With DFT (PBEsol), we obtain for Sb substituting for Se in a sheet of HfSeTe (14.3% Sb) a density of states within about 0.4 eV of the Fermi level of 0.214 states/eV per atom.

With r²SCAN+SOC, we obtain for a (0 1 0) slab of NbTaHfC3 [Imm2] (9.0 Å slab) a density of states within about 0.2 eV of the Fermi level of 0.223 states/eV per atom.

With DFT (r2SCAN), we obtain for a (0 1 0) slab of NiPt3Si4 [P21/m] (7.1 Å slab) a work function of 4.8 eV.

With r²SCAN+rVV10, we obtain for the (100) surface of Tl2CdSnTe4 [I-42m] (4.3 Å film) (remark: doubtful: it includes the strain energy of another functional's geometry) a surface energy of 0.3 J/m².

Calculations on SnMg2GeO6 [R3] with hybrid DFT (HSE06) yield a theoretical widest gap near the Fermi level of 4.212 eV and a theoretical gap between filled and empty levels of 4.212 eV.

With HSEsol, we obtain for TiHfLa2O7 [Imma] a theoretical band gap of 4.7 eV.

Measurements on bulk W0.5Mo0.5Se2 (alloy, P63/mmc) find a smallest direct gap of 1.56 eV (optical absorption at room temperature). With PBE0@PBE, we obtain for a 2D sheet of ordered W0.5Mo0.5Se2 [Pmmn] (1-layer slab) a theoretical smallest direct gap of 2.741 eV.

With GLLB-SC, we obtain for HfS3 [P21/m] a hole mass (harmonic mean over directions) of 0.711 m_e.

With DFT (PBEsol), we obtain for neutral O at an interstitial site (O_i) in AlP [Imm2] (biaxially strained by -1% in the (110) plane, supercell of 32 atoms, aluminum-rich) (remark: doubtful) a defect formation energy of -1.8 eV.

Calculations on a (0 0 1) slab of Ru [Fm-3m] (3.7 Å slab) with DFT (PBE) yield a surface energy of 3.0 J/m².

Calculations on a 2D sheet of Sb2Se2Te [R-3m] (3 ML) with PBE+D3(BJ) yield a mean distance to the nearest neighbour of 2.877 Å, a height between the outermost atoms of 26.26 Å and a mean spacing of the layers of 9.561 Å.

With SevenNet-l3i5 (machine-learned potential), we obtain for a Sb dopant on a S site (Sb_S) in ZnGeCS [I212121] (on 1 of 8 sublattice sites) a substitution energy of 2.1 eV.

With DFT (PBE), we obtain for CuSn4 [Ccce] a density of states within about 0.4 eV of the Fermi level of 0.431 states/eV per atom.

With PET-MAD-S 1.6+D3(BJ) (machine-learned potential), we obtain for MoW3S2O6 [Cm] a volume of 13 Å³ per atom.

With PET-OMat-S (machine-learned potential), we obtain for ZnMnK4Te4 [I222] a shear modulus (Hill average) of 7.80 GPa, a Young's modulus (Hill average) of 20.21 GPa, a highest zone-centre vibration of the computed cell of 190.9 cm⁻¹ and an energy of mixing from K2MnTe2 and K2ZnTe2 in the C2/c structure of -4.103 meV/atom.

Calculations on a Ga dopant on a Si site (Ga_Si) (site 3 of 3) in Si5C3Ge2 [Imm2] (20% Ga doping) with optB88-vdW (remark: doubtful) yield a density of states within about 0.4 eV of the Fermi level of 0.076 states/eV per atom.

With r²SCAN+D4, we obtain for a 2D sheet of Bi3SbS2Te4 [Cm] (2 ML) (remark: doubtful) an ionization potential of 5.0 eV.

With HSEsol, we obtain for Zn substituting for Ga (site 3 of 5) in Ga5AlN6 [Cm] (10% Zn) a theoretical widest gap near the Fermi level of 2.507 eV, a theoretical gap between filled and empty levels of 0.000 eV, a net spin moment of the cell of 0.993 μB and a largest spin moment on one atom of 0.201 μB.

As measured, MnO2 (β, P42/mnm) has an electron affinity of 5.29 eV (pyrolytic, n-type, high vacuum after heat treatment). Calculations on a (1 0 0) slab of beta-MnO2 (4.5 Å slab) with PW91 (remark: not the ground state) yield an electron affinity of 6.5 eV.

With DFT (PBEsol), we obtain for an In dopant on a Ge site (In_Ge) in GeSi2N4 [P21/m] (on 1 of 4 sublattice sites) (remark: doubtful: the moment doesn't fit the electron count, so bands are partly filled on this k-mesh) a net spin moment of the cell of 0.689 μB and a largest spin moment on one atom of 0.136 μB.

Calculations on a Ti dopant on a Sc site (Ti_Sc) in NiAs-type ScTe [P63/mmc] (biaxial ε_∥ = +1% on (0001), doping level 1/18) with PET-OMat-S (machine-learned potential) yield a substitution energy of 1.2 eV.

Calculations on P substituting for S in Pd4S [P-421c] (1 in 8) with DFT (r2SCAN) yield a density of states within about 0.4 eV of the Fermi level of 0.546 states/eV per atom.

Calculations on an Ir dopant on a Ru site (Ir_Ru) in skutterudite Ru4LaP12 (on 1 of 8 sublattice sites) with DFT (r2SCAN) yield a lattice constant a of 8.083 Å, a mean distance from the doped site to its 6 nearest neighbours of 2.384 Å and a change in volume per atom of 0.126 %.

Calculations on a Pb dopant on an In site (Pb_In) (site 1 of 4) in AlGaIn2As2P2 [P1] (on 1 of 8 sublattice sites) with DFT (PBEsol) yield a substitution energy of 1.4 eV.